Simulation summary

Formula & Space group & Functional & Result & experimental value \\
\hline
BaGa$_{2}$Ge$_{2}$O$_{8}$ & P2$_{1}$/c & r2SCANh & heat of formation -2.23 eV/atom & - \\
312 MAX phase Ti$_{3}$GeC$_{2}$ & - & r2SCAN+rVV10 & atomisation energy per atom 6.69 eV/atom & - \\
Ti$_{3}$O$_{5}$(OH)$_{2}$ & C2/m & r2SCAN0 & volume 11.5 Å³/atom & volume 11.31 Å³/atom (300 K, diffraction) \\
rocksalt LiBr & Fm-3m & B3LYP & unit cell dimension a 5.570 Å & a = 5.501 Å (NaCl structure, 299 K) \\